Compound  Space group  Case  Functional  Remark  Result  expt.
Cs2RbRhF6  #148  -  LDA  -  bulk elastic modulus 49 GPa  -
Ni6Au3Zn2Cu  #12  -  PET-OMat-S (machine-learned potential)  -  enthalpy of formation -0.05 eV per atom  -
Ti2HfNbRu4  #123  -  PBEsol  -  elastic stiffness coefficient c33 396.1 GPa; elastic stiffness coefficient c44 86.45 GPa; ν_VRH 0.313; longitudinal wave speed c_L in a polycrystal 5.866 km s⁻¹; polycrystalline shear wave velocity 3.062 km s⁻¹; θ_D from elastic constants 412.8 K  -
ordered In0.8Al0.2Bi  #82  -  r2SCAN+D3(BJ)-ATM  -  average DOS within approximately ±0.4 eV of the Fermi level 0.071 states/eV per atom  -
CoPt7Ge2  #8  -  SevenNet-0 (machine-learned potential)  -  Hill shear modulus 27.39 GPa; modulus of elasticity (Hill average) 77.21 GPa; ν_VRH 0.409; longitudinal wave speed c_L in a polycrystal 3.334 km s⁻¹; polycrystalline shear wave velocity 1.306 km s⁻¹; θ_D from elastic constants 174.1 K  -
InB3N4  #8  -  HISS  -  electron band mass 0.49 m0  -
Ga2AlN2P  Imm2  +1% biaxial strain in the (100) plane  r2SCAN+D4  -  energy relative to the unstrained structure 2.815 meV atom⁻¹; mean in-plane stress σ_∥ (positive = tensile) 3.401 GPa  -
Ca3Ti2O7  I4/mmm  on the lattice of Sr3Ti2O7  r2SCAN  -  calculated E_g 2.27 eV  unstrained Ca3Ti2O7 (Cmc21): band gap = 3.94 eV (single crystal, 300 K, optical absorption)
Mg3PtZn3Ge2  P-62m  -  PET-OMAD-S (machine-learned potential)  -  Hill shear modulus 15.80 GPa; modulus of elasticity (Hill average) 44.45 GPa; elastic stiffness coefficient c11 99.12 GPa; elastic stiffness coefficient c12 65.12 GPa; elastic stiffness coefficient c13 68.76 GPa; elastic stiffness coefficient c33 116.3 GPa  -
V2FeW  #123  -  PBEsol  -  average DOS within approximately ±0.4 eV of the Fermi level 0.898 states/eV per atom; highest Γ-point phonon frequency of the simulation cell 338.4 1/cm; energy of mixing ΔE_mix (reference states: VW and VFe, both in space group Pm-3m) 30.61 meV atom⁻¹  -
NbCoNiAl  #216  -  optB88-vdW  -  calculated E_g 0.00 eV  -
ZrCdCu  #187  -  LDA  -  atomic volume 16.7 Å³/atom  -
ReFe2In  Fm-3m  on the lattice of MnFe2In  PBEsol+SOC  -  average DOS within approximately ±0.2 eV of the Fermi level 1.062 states/eV per atom; largest on-site spin moment 0.926 μ_B; largest magnitude of the atomic orbital moment μ_L 0.061 μ_B  -
MgZnSi2Sb4  #82  -  PBEsol  -  elastic stiffness coefficient c33 70.74 GPa; elastic stiffness coefficient c44 31.95 GPa; highest Γ-point phonon frequency of the simulation cell 334.5 1/cm; ν_VRH 0.295; longitudinal wave speed c_L in a polycrystal 4.257 km s⁻¹; polycrystalline shear wave velocity 2.293 km s⁻¹  -
Sc2InAl2N5  #160  -  optB86b-vdW  -  calculated E_g 0.88 eV  -
Ca4N2ClI  P-6m2  -2% uniaxial strain along [11-20]  PET-OMat-S (machine-learned potential)  -  wavenumber of the lowest-lying optical phonon at the Brillouin zone centre (negative if imaginary) 59.55 1/cm  -
BaSr2Ca3Si2Cl4  #5  -  PBEsol  doubtful: it relaxed to a cell whose proportions differ from the given one's by over 8%  enthalpy of formation -1.43 eV per atom  -
CoGe2  Fm-3m  -  LDA  doubtful  average DOS within approximately ±0.4 eV of the Fermi level 0.466 states/eV per atom  -
CN6O  Pnma  at 2 GPa  HSE06+D3(BJ)  -  wavenumber of the lowest-lying optical phonon at the Brillouin zone centre (negative if imaginary) 30.94 1/cm  -
Sn4SSeTe2  #160  +3.6% (11-20) biaxial strain  optB88-vdW  -  mean in-plane stress σ_∥ (positive = tensile) 1.658 GPa  -
1T-PdSe2  -  -  OFR2  -  atomic volume 19.6 Å³/atom  PdSe2 (Pbca): volume = 21.20 Å³/atom (diffraction)
V7Pt  #139  -  MACE-MPA-0 (machine-learned potential)  -  atomic volume 13.6 Å³/atom  -
Ba3SrCo2Pd2N2  #69  -  PBEsol  -  polycrystalline shear wave velocity 2.180 km s⁻¹; θ_D from elastic constants 261.3 K  -
RbAuTeSe2  #15  -  r2SCAN  -  atomic volume 33.0 Å³/atom  -